First-principles data

Q: What does DFT-r2SCAN give for V2GeP3 (Cm)?
A: The V/N is 14.4 Å^3/atom.

Q: What does DFT-r2SCAN give for CuVMoO5(TeO3) (P21/c)?
A: The V/N is 15.7 Å^3/atom.

Task: estimate the DFT (LDA) result for Zr12Si8SeS3 (P-1).
Answer: V/N 17.1 Å^3/atom

Q: What does r2SCAN+rVV10 give for Li2CdTe2 (P3m1)?
A: The V/N is 26.1 Å^3/atom.

Q: What does DFT-r2SCAN give for Rb2BrClF8 (Immm)?
A: The V/N is 17.1 Å^3/atom.

Q: What does DFT-r2SCAN give for Sc2Hf5Nb3C10 (C2/m)?
A: The V/N is 12.1 Å^3/atom.

Task: estimate the DFT-HSE06 result for cubic SrTiO3 (Pm-3m).
Answer: V/N 11.8 Å^3/atom
Experiment gives it a volume of 11.91 Å³/atom (diffraction).

Q: What does DFT-r2SCAN give for Ba2PbZrO6 (R-3)?
A: The V/N is 15.2 Å^3/atom.

Q: What does DFT-r2SCAN give for MgMn3Au2Te12 (P2/m)?
A: The V/N is 29.2 Å^3/atom.

Task: estimate the r2SCAN+rVV10 result for Na2Sr5Ca4Sn3O4 (Cmmm).
Answer: V/N 23.8 Å^3/atom

Task: estimate the DFT-r2SCAN result for zinc metaborate (I-4).
Answer: V/N 8.3 Å^3/atom

Task: estimate the DFT-r2SCAN result for TiPt6In2 (P-3m1).
Answer: V/N 17.1 Å^3/atom

Q: What does DFT-r2SCAN give for disodium disilicate (P2/c)?
A: The V/N is 14.1 Å^3/atom.
Experimentally, Na2Si2O5 (P21/c) has a volume of 12.80 Å³/atom (diffraction).

Task: estimate the r2SCAN+rVV10 result for CsThRu4Si2P2 (P4/mmm).
Answer: V/N 20.0 Å^3/atom

Task: estimate the r2SCAN+rVV10 result for TlBi2Te4 (R-3m).
Answer: V/N 33.9 Å^3/atom

Task: estimate the r2SCAN+U+rVV10 result for Mn3O2(TeO3)2 (C2).
Answer: V/N 13.5 Å^3/atom